Computed values

Crystal; Symmetry; System; Method; Remark; Result; measured
ZrPbO₃; Amm2, #38; [010] axis strained uniaxially by +1%; PBEsol; -; hole eff. mass (directional harmonic avg.) 0.573 mₑ; -
SnCd₇; P4/mmm, #123; -; r2SCAN; -; electronic DOS in a window of about ±0.2 eV centered on the Fermi energy 0.353 states/eV per atom; -
ordered Cd₀.₅Zn₀.₅S; Cm, #8; [001] axis strained uniaxially by -0.5%; PBEsol; -; volume per atom 22 Å³/atom; -
Li₅PS₄Cl₂; Amm2, #38; [010] axis strained uniaxially by -0.75%; rev-vdW-DF2; -; conduction-band effective mass 1.27 mₑ; -
ZrAl₂ZnN₄; Pm, #6; pressure: 6 GPa; GLLB-SC; -; calculated band-gap energy 4.3 eV; -
A15 Mo₃Ge; -; in the Mo₃Si lattice; LAK; -; calculated band-gap energy 0.0 eV; unstrained Mo3Ge (A15, Pm-3n): band gap = 0 eV (a metal, no gap)
Si5Ge2Sn3; Cm; +3% biaxial strain in the (001) plane; PW91; doubtful: the k-mesh, or the interpolation on it, may be too coarse; electronic DOS in a window of about ±0.2 eV centered on the Fermi energy 0.077 states/eV per atom; -
MgPbLi₂P₂O₈; P3̄, #147; -; PBE; -; compression modulus 90 GPa; -
AlYO₃; R3̄c, #167; -; HSE06@PBE; -; calculated band-gap energy 7.0 eV; -
InScZnO4; R3m; -1% biaxial strain in the (0001) plane; SevenNet-l3i5 (machine-learned potential); -; "energy difference ΔE with respect to the unstrained lattice 2.395 meV atom⁻¹; mean in-plane stress (negative in compression) -2.981 GPa"; -
MgSiN2; R3m; +1.5% biaxial strain in the (0001) plane; PBE; doubtful; static dielectric constant 10; unstrained MgSiN2 (Pna21): static permittivity = 9.5 (powder)
Nb3Mo3Al2; R32; +1% biaxial strain in the (0001) plane; PBE; -; volume per atom 17 Å³/atom; -
Co₇Rh; C2/m, #12; -; PET-OMat-S (machine-learned potential); -; compression modulus 165 GPa; -
Pt4GeSi3; Cmc21; +1% biaxial strain in the (001) plane; r2SCAN; -; "electronic DOS in a window of about ±0.4 eV centered on the Fermi energy 0.253 states/eV per atom; energy difference ΔE with respect to the unstrained lattice 2.647 meV atom⁻¹; mean in-plane stress (negative in compression) 2.775 GPa"; -
BiSbSe2Te; R3m; +2.4% biaxial strain in the (0001) plane; LDA; -; volume per atom 29 Å³/atom; -
SnZrPb₂O₆; P4/mmm, #123; -; PBEsol; doubtful; hole eff. mass (directional harmonic avg.) 1.624 mₑ; -